First-principles data

1. Pt₃Te₂ (space group No. 155): r2SCAN volume per atom 21.3 Å^3/atom
2. (010) Cu₂CdGeTeS₃ surface (space group No. 8): RPBE DFT-RPBE adsorption energy E_ads of H 0.48 eV
3. TaNbC₂ (space group No. 166): r2SCAN, harmonic min ω_opt(Γ) (r2SCAN, < 0 if imaginary) 89 cm-1, maximum Γ-point phonon frequency ω_max (r²SCAN, no non-analytic term correction) 670 cm-1, r2SCAN frequency of the softest cell-doubling mode (imaginary shown as negative) 82 cm-1, r²SCAN minimum phonon frequency (negative if imaginary, otherwise set to 0) 0 cm-1, r²SCAN maximum phonon frequency ω_max 670 cm-1, phonon DOS centroid (r2SCAN) 375 cm-1
4. UHf4N5 (space group R-3m): r2SCAN (remark: the magnetic order is undecided) magnetization M 0.00 μ_B/atom
5. (012) Pd₇Se₂ surface (space group No. 14): r2SCAN surface energy σ 0.95 J m-2
6. Ni₅RhIn₃Sn₃ (space group No. 25): r2SCAN calculated energy band gap 0.00 eV
7. AgZn₂GaS₄ (space group No. 121): G0W0 from r2SCAN calculated fundamental band gap from G₀W₀ 2.97 eV
8. Ag2Au2Zn (space group C2/c): r2SCAN enthalpy of formation -0.10 eV atom⁻¹
9. CuCd₂GaS₄ (space group No. 121): r2SCAN density 4.63 g/cm³, formation energy with respect to competing phases 26 meV per atom, cohesion energy 3.32 eV atom⁻¹
10. Li2ZrO3 (space group C2/m), (001) surface: r2SCAN ionization potential (IP) 5.12 eV
11. beta-Tl₂TeO₃: r2SCAN+rVV10 volume per atom 19.7 Å^3/atom [experiment: Tl2TeO3 (Pban): volume 20.07 Å³/atom (diffraction)]
12. Li2MgZrO4 (space group I-4m2): HSE06 calculated Eg^dir 4.93 eV, calculated band gap including spin-orbit coupling 4.71 eV